EuGe2-type BaSi2 (-3% [1-100] uniaxial strain, lateral dimensions fixed) was studied in HSE06, where its computed E_g equals 0.0 eV. Experimentally, unstrained BaSi2 (orthorhombic) has a band gap of 1.3 eV (polycrystal, resistivity vs temperature).
Within PBEsol, Pd3Pb in Pm-3m is found to have a computed E_g of 0.0 eV.
RhCo4Ga5 in P4/mmm (+1% uniaxial strain along [001]) was studied in r²SCAN, where its computed E_g equals 0.0 eV.
Within CAM-B3LYP, Se in C2221 is found to have a computed E_g of 4.3 eV. In experiments on Se (grey (trigonal), P3121), the band gap is 1.8 eV.
ZnAgCr4Se8 in F-43m was studied in HSE06, where its computed E_g equals 0.0 eV.
Within r²SCAN, SnCdTe2 in P4/mmm (with the lattice vectors of PbSnTe2) is found to have a computed E_g of 0.0 eV.
γ-In4Cu9 was studied in MN12-SX, where its computed E_g equals 0.0 eV.
MgSrO4 in C2 ((100)-plane biaxial strain: +1.5%, cell clamped out of plane) was studied in HSE06, where its computed E_g equals 4.8 eV.
Within r²SCAN+D3(BJ), ScSbSe3 in P21/m (under biaxial strain of -0.8% in the (001) plane) is found to have a computed E_g of 0.8 eV.
Bi2ScKO6 in R3 was studied in WC, where its computed E_g equals 0.3 eV.
C7H6ClN3O4S2 in P1 ((001)-plane biaxial strain: +1.5%, cell clamped out of plane) was studied in DD-r²SCANH, where its computed E_g equals 6.3 eV.
Within r²SCAN, cubic perovskite HfPbO3 is found to have a computed E_g of 2.9 eV. As measured, HfPbO3 (perovskite, Pbam) has a band gap of 3.4 eV (optical measurement).
Within MS0, Kr in P63/mmc is found to have a computed E_g of 8.1 eV. As measured, Kr (solid, Fm-3m) has a band gap of 11.62 eV (4.2 K, exciton absorption series limit).
C2H2N2Se in Pnma was studied in HSE06+D3(BJ), where its computed E_g equals 2.6 eV.
Within PBEsol+D3, Cd5Se4Te in R3m (+1% biaxial strain in the (11-20) plane, other dimensions held) is found to have a computed E_g of 0.0 eV. Measurements on CdSe0.8Te0.2 (alloy, P63mc) find a band gap of 1.56 eV (film, optical absorption).
CdPd6 in R-3 was studied in r²SCAN, where its computed E_g equals 0.0 eV.